First-principles data

ZrPd2Zn [Fm-3m, No. 225] (compare: structure) was studied in RPBE, where its GGA-RPBE energy gap equals 0.00 eV.

Within r2SCAN+U, Li2VOF4 [Cmcm, No. 63] is found to have an enthalpy of formation of -3.01 eV/atom.

TlGdAgTe4 [P4/nmm] was studied in r2SCAN+rVV10, where its volume per atom equals 29.5 Å³/atom.

Ba3InSe4Cl [I4/mcm, No. 140] was studied in DFT (r2SCAN), where its calculated minimum direct band gap equals 2.87 eV.

calcium lanthanum sulfide (CaLa2S4) [I-42d, No. 122] was studied in r2SCAN+rVV10, where its volume per atom equals 23.2 Å³/atom.

Measurements on Co3O4 (Fd-3m) find a volume of 9.43 Å³/atom (301 K, diffraction). Measurements on Co3O4 (cubic, Fd-3m) find a formation enthalpy of -892 kJ/mol. cobalt(II,III) oxide (Co3O4) [Cmmm, No. 65] (compare: structure) was studied in DFT-PBE, where its volume per atom (PBE) equals 9.51 Å³/atom, its formation energy (DFT-PBE) equals -0.975 eV/atom and its highest PBE-calculated magnetic moment on any atom equals 2.13 μB.

Within DFT (r2SCAN), Sr2Ir5B4 [Fmmm, No. 69] is found to have an enthalpy of formation of -0.65 eV/atom.

Cs2CaSi4 [Cmcm, No. 63] was studied in hybrid DFT (HSE06), where its calculated bandgap equals 1.82 eV.